Calculated properties

Calculations on ferroelectric orthorhombic zirconia with SevenNet-0 (machine-learned potential) yield a mean atomic volume of 11.8 A^3/atom. When ZrO2 (Pca21) is measured, the volume is 11.28 Å³/atom (diffraction).